Computed values

## schiavinatoite (NbBO$_{4}$)
PBE results
incompressibility: 251 GPa

## Eu$_{2}$LiN (R$\bar{3}$m)
r2SCAN results
calculated bandgap: 0.00 eV

## AlCuMg (Cmcm)
r2SCAN results
net spin moment: 0.00 μB/atom

## KRe3O2N4 (Amm2)
r2SCAN+rVV10 results
incompressibility: 108 GPa

## LiMnGeF7 (P3)
r2SCAN+rVV10 results
remark: the magnetic order is undecided
maximum on-site magnetic moment: 4.24 μB
μ_0M_s: 0.18 T
energetic preference for ferromagnetism over the lowest-lying alternative ordering: -15.7 meV per magnetic atom

## vacancy-ordered double perovskite cesium hafnium chloride
r2SCAN+rVV10 results
D$_{calc}$: 4.00 g/cm3
cohesive energy: 4.20 eV/atom
expt.: density 3.9 g/cm³ (single crystal)

## Sc2Pt3Si2 (Pbam)
PBE results
V/N: 16.3 A^3/atom
expt.: volume 15.87 Å³/atom (298 K, diffraction)

## Ga$_{4}$TlAsP$_{4}$ (R3m)
r2SCAN+rVV10 results
V/N: 21.8 A^3/atom

## WCrF$_{6}$ (P312)
r2SCAN with spin-orbit coupling, self-consistent results
MAE per unit volume K in r2SCAN with self-consistent spin-orbit coupling: -11.74 MJ/m³
MCA energy per magnetic atom calculated self-consistently with r²SCAN: -3.609 meV

## Zr3Ti2Sn3C (P63/mcm)
r2SCAN results
V/N: 18.8 A^3/atom

## RuLi$_{2}$SbO$_{6}$ (Pnn2)
r2SCAN results
transport spin polarization for the optimal current direction: 0.0 %
maximum altermagnetic splitting ΔE$_{max}$: 0.00 eV
average altermagnetic spin splitting: 0.000 eV
energy of the lowest non-altermagnetic order relative to the lowest altermagnetic order: -24.7 meV per magnetic atom

## PtTeSe (P3m1)
r2SCAN+D4 results
ΔE$_{f}$: -0.43 eV/atom